Calculated properties

PBEsol run on ordered Mg0.4Cd0.6S0.8Te0.2 in R3m finished: volume = 25.8 Å³/atom
optB86b-vdW run on Rb4KNaLi2Te4 in I-42m, on the lattice of Rb4NaAgLi2Te4 finished: calculated band gap = 2.41 eV
r²SCAN run on β-cristobalite O2Si in Fd-3m finished: volume = 16.9 Å³/atom [expt.: volume = 15.04 Å³/atom (diffraction)]
PBEsol run on ErO8Rb3V2 in P-3m1, +2.4% biaxial strain in the (11-20) plane (remark: not the ground state) finished: largest spin moment on one atom = 2.877 μB, energy relative to the unstrained cell = 4.916 meV/atom, mean in-plane stress, positive in tension = 2.031 GPa
HSE06+D3(BJ) run on PtS6SnV in Cm finished: magnetic moment = 0.11 μB/atom
PBEsol run on Fe2Ge2U in I4/mmm, +1% uniaxial strain along [001] finished: spin polarisation near the Fermi level = 49.89 %, largest spin moment on one atom = 1.414 μB, energy relative to the unstrained cell = 1.075 meV/atom, uniaxial stress, positive in tension = 1.818 GPa
r²SCAN run on InAl5P2As4 in P3m1 finished: hole mass (harmonic mean over directions) = 0.311 m_e, median energy of the optical transitions = 4.846 eV
HSE06+BSE run on rhombohedral AlLaO3, +1% biaxial strain in the (10-10) plane finished: refractive index at 589 nm with excitons = 2.143 [expt.: unstrained AlLaO3 (R-3c): refractive index = 2 (single crystal, at 611 nm)]